DFT results

When 2H-silicon carbide ((0001) in-plane biaxial strain of -0.8%) is calculated with PET-OMat-S (machine-learned potential), the V/N is 10.3 Å³/atom. In the lab, unstrained SiC (P63mc) shows a volume of 10.34 Å³/atom (diffraction).

We ran DFT-r2SCAN on TiTa2VC4 (P4/mmm, no. 123) and found that its electronic density of states near the Fermi level (within about 0.2 eV) is 0.389 states/eV per atom.

When cubic calcium fluoride ((111) in-plane biaxial strain of -1%) is calculated with HSE06@PBE, the calculated direct band gap is 9.832 eV. In the lab, unstrained CaF2 (Fm-3m) shows a smallest direct gap of 12.1 eV (far-UV reflectance).

When hexagonal lanthanum oxide (P-3m1, no. 164) (P = 5 GPa) is calculated with DFT-PBEsol (remark: without LO-TO splitting), the highest optical phonon frequency at Γ is 453 cm^-1. As measured, La2O3 (P-3m1) at ambient pressure has a highest zone-centre phonon of 408 cm⁻¹ (single crystal, Raman spectroscopy).

When RuPtAgTi (F-43m) is calculated with PET-OMAD-S (machine-learned potential) (remark: without LO-TO splitting), the highest optical phonon frequency at Γ is 201 cm^-1.

We ran MACE-MPA-0 (machine-learned potential) on ordered Hf0.5Ti0.5N (P-6m2, no. 187) and found that its C44 is 126.3 GPa, its VRH Poisson's ratio is 0.246, its longitudinal sound velocity v_l (polycrystalline) is 6.906 km/s, its transverse sound velocity v_t of the polycrystalline aggregate is 4.008 km/s and its Θ_D (elastic) is 602.5 K.

We ran DFT-PBEsol on BaMg2Sb2 (P-3m1) (+1.6% biaxial strain in the (0001) plane) and found that its V/N is 32.3 Å³/atom. In the lab, unstrained BaMg2Sb2 (P-3m1) shows a volume of 31.92 Å³/atom (diffraction).

When AgAlO2 (P63/mmc) is calculated with DFT-r2SCAN, the calculated direct band gap is 3.154 eV.